DFT results

Compound  Space group  System  Functional  Remark  Result  measured
PbNi2Dy2  No. 127  -  PBEsol  -  bulk modulus 91 GPa  -
Li3Ti2V3FeCo4Ge5  Imm2  -  r²SCAN+rVV10  -  net spin moment 0.00 Bohr magnetons per atom  -
GaSiSe  No. 164  temperature: 300  Boltzmann equation in PET-MAD, on a structure that the potential relaxed and DFT didn't  -  mean phonon thermal conductivity κ_ph at room temperature from the Peierls-Boltzmann equation with a learned interatomic potential 31.30 W/(m K); average isotopically pure lattice thermal conductivity at room temperature (BTE, machine-learning potential) 34.14 W/(m K); mean relative phonon linewidth at room temperature (BTE, machine-learning potential) 0.58 %; wave-like tunneling fraction of κ_L at room temperature from the Boltzmann transport equation with a machine learning potential 0.17 %; Γ_4ph/Γ_total of heat-carrying modes (300 K, BTE, ML potential) 8.9 %; phonon mean free path at 50% cumulative lattice thermal conductivity at room temperature (BTE, machine-learning potential) 240.2 nm  -
Sr2ZrTiB4O12  No. 2  -  r2SCAN  -  formation energy -3.11 eV/atom  -
Sr6CBi2  No. 225  -  r2SCAN  -  average volume per atom 35.3 Å3/atom  -
Al2ZnCuCa2Sb2O12  No. 86  (001) surface plane  r2SCAN  -  surface energy γ 2.14 J/m²  -
YRu3B2  P6/mmm  -  r2SCAN  -  fully quasi-harmonic mean linear thermal expansivity at room temperature computed with r2SCAN 9.2 ×10⁻⁶ K⁻¹; r²SCAN fraction of the positive part of CTE(300 K) compensated by modes with γ_i < 0 0.00 %; absolute deviation from 8 × 10⁻⁶/K of the average CLTE between 300 and 1000 K, calculated with r²SCAN 1.7 ×10⁻⁶ K⁻¹  -
Fe4Ga11Ge  P2/m  double counting: fixed, bands: r2scan, kelvin: 600  r²SCAN+DMFT at 600 K with a fixed double counting  with mostly assumed scattering  electronic thermal conductivity κ_e in the paramagnetic state at 600 K from DMFT 2.3 W/(m K)  -
ReO3-type FeF3  No. 221  -  r²SCAN+U  -  bulk modulus 115 GPa  FeF3 (R-3c): bulk modulus = 14 GPa (time-of-flight neutron powder diffraction to 8.28 GPa)
Al2MgSiN4  No. 31  temperature: 300  r2SCAN  -  lattice thermal conductivity along [001] at room temperature obtained by solving the BTE with r2SCAN force constants 107.77 W/(m K)  -
CsNa2Be6(BO3)5  C2  -  r2SCAN  -  average volume per atom 11.2 Å3/atom  volume = 11.24 Å³/atom (293 K, diffraction)
Zr5Mo  C2/m  (101) surface  r2SCAN  -  E_vac − E_F 3.34 eV  -